Calculations on Tl7Bi (I4/mmm) with r²SCAN+rVV10 yield an atomic volume of 29.6 Å³/atom.
With r2SCAN, we obtain for Al4Ga2O9 (C2/m, #12) a bulk modulus B of 197 GPa.
Calculations on Al2GaN3 (Cm, #8) with HSE06 yield a theoretical direct band gap of 4.68 eV and a theoretical band gap with SOC of 4.68 eV. Experimentally, Al2GaN3 (alloy, P63mc) has a band gap of 4.87 eV (film, optical transmittance and reflectance).
With r²SCAN+rVV10, we obtain for Ga4As3Se (I-42m) a theoretical band gap of 0.00 eV.